Q: What does PET-OMat-S+D3(BJ) (machine-learned potential) give for C15H10O2 (space group P-1) (at 0.5 gigapascals)?
A: The minimum optical phonon frequency ω_min at the Γ point (imaginary modes negative) is 46.60 cm⁻¹.

Task: estimate the vdW-DF result for Sb3 Se4 (space group R-3m).
Answer: E_form -0.20 eV atom⁻¹

Q: What does DFT-HSE06 give for Bi1 Cu4 Sb1 Sn2 (space group F222)?
A: The calculated bandgap is 0.00 eV.

Task: estimate the SCAN0 result for NiAs-type MgTe (space group P63/mmc).
Answer: mean atomic volume 25.8 Å^3/atom
In the lab, MgTe (P63mc) shows a volume of 33.00 Å³/atom (diffraction).

Task: estimate the GW (G0W0@r2SCAN) result for PdF2-type nickel fluoride (space group Pa-3) (AFM ↑↑↓↓) (remark: doubtful: the step to a band edge, which was taken from another method's bands, may not hold here).
Answer: calculated bandgap 6.49 eV
Experimentally, NiF2 (P42/mnm) has a band gap of 9.0 eV.

Task: estimate the WC result for Co1 Ti1 (space group Pm-3m) (-3.6% axial strain along [111] at fixed cross-section) (remark: doubtful).
Answer: total magnetic moment per atom 0.32 μ_B/atom

Q: What does r2SCAN-L give for FePd2 (space group Pnma)?
A: The density of states within about 0.4 eV of the Fermi energy is 0.778 states/eV per atom, the degree of spin polarisation around EF is -62.08 % and the maximum local spin moment is 3.175 Bohr magnetons.

Task: estimate the MACE-MPA-0 (machine-learned potential) result for Au1 Cu3 Pd1 (space group C2/c).
Answer: E_form -0.10 eV atom⁻¹

Task: estimate the SevenNet-l3i5 (machine-learned potential) result for Ag2 Al6 Co1 Ru1 (space group P3m1) (-3.6% isotropic strain within the (10-10) plane).
Answer: mean atomic volume 15.6 Å^3/atom

Task: estimate the rev-vdW-DF2 result for Al3 In1 S4 (space group P6_3mc).
Answer: median of the energy distribution of optical transitions 5.330 eV and reciprocal of the direction-averaged inverse hole effective mass 0.594 m_0

Task: estimate the DFT-PBEsol result for Co2 Nb1 (space group P6_3/mmc) ((0001) biaxial strain, ε∥ = +1.6%, ε⊥ = 0).
Answer: total magnetic moment per atom 0.35 μ_B/atom

Q: What does LAK give for Mg1 Mn1 N1 Zn2 (space group P4/mmm) (remark: not the ground state)?
A: The density of states within about 0.2 eV of the Fermi energy is 0.347 states/eV per atom, the degree of spin polarisation around EF is 6.07 % and the maximum local spin moment is 3.885 Bohr magnetons.

Q: What does DFT-r2SCAN give for Fe3Co (space group Immm) (+3% biaxial strain in the (010) plane)?
A: The longest Fe bond length in the first coordination shell is 2.578 Å and the (010) out-of-plane strain is -1.998 %.

Q: What does DFT-PBEsol give for CsMg3CdAs3 (space group Pmm2)?
A: The conduction-band effective mass is 0.34 m_0.

Q: What does MACE-MPA-0 (machine-learned potential) give for Co5 Fe7 Ni1 Pt1 (space group P4mm) (at 20 gigapascals)?
A: The mean atomic volume is 11.0 Å^3/atom.

Task: estimate the TASK result for Ge2 Pd5 Sr1 (space group Immm) (at 6 gigapascals).
Answer: density of states within about 0.2 eV of the Fermi energy 0.362 states/eV per atom